First-principles data

crystal, symmetry, case, method, remark, result, lab value
Ta₂Nb₂AsBi₃, "C2, no. 5", -, DFT (LDA), -, density of states within about 0.2 eV of the Fermi level 0.277 states/eV per atom, -
Y₂TaNbO₈, "Immm, no. 71", -, MACE-MPA-0 (machine-learned potential), -, formation energy -3.23 eV per atom, -
cubic barium titanium oxide, "Pm3̄m, no. 221", -0.8% uniaxial strain along [110], SevenNet-l3i5 (machine-learned potential), -, volume 13.1 Å³ per atom, unstrained BaTiO3 (Pm-3m): volume 12.89 Å³/atom (diffraction)
gamma-dimagnesium silicate, -, -, rigid-ion Morse (force field), without LO-TO splitting, highest zone-center phonon 881 cm⁻¹, "highest zone-centre phonon 837 cm⁻¹ (spinel, powder, micro-Raman)"
PtRu₃, "R3̄m, no. 166", -1.5% uniaxial strain along [1-100], MACE-MPA-0 (machine-learned potential), -, "energy relative to the unstrained cell 4.936 meV/atom; uniaxial stress, positive in tension -7.343 GPa", -
SnSiO4, P21, "-1.5% biaxial strain in the (010) plane, other dimensions held", PET-MAD-S 1.6 (machine-learned potential), -, "energy relative to the unstrained cell 1.273 meV/atom; mean in-plane stress, positive in tension -0.959 GPa", -
TiHf₂S₄Se₂, "P3̄m1, no. 164", -, HSEsol, -, calculated smallest direct gap 0.661 eV, -
Ga2Al3P4As, R3m, -, DFT-PBE, -, lattice constant a 3.926 Å; lattice constant c 48.08 Å; density 3.254 g/cm³; mean distance to the nearest neighbour 2.393 Å, -
LuNi₅, "P6/mmm, no. 191", +2.4% biaxial strain in the (11-20) plane, DFT-PBEsol, -, magnetic moment 0.23 μB per atom, -
Sn2CSe6, C222, at 1.5 GPa, PET-OMat-S+D3(BJ) (machine-learned potential), -, volume 31.6 Å³ per atom, -
WO₃ (tungstic oxide), "Pm3̄m, no. 221", -, DFT-PBE, -, shear modulus (Hill average) 127.6 GPa; Young's modulus (Hill average) 323.9 GPa; elastic constant C11 614.0 GPa; elastic constant C12 43.74 GPa; elastic constant C44 69.43 GPa, -
BaFe₂HfO₆, "R32, no. 155", -, DFT (r2SCAN), -, largest spin moment on one atom 4.119 μB, -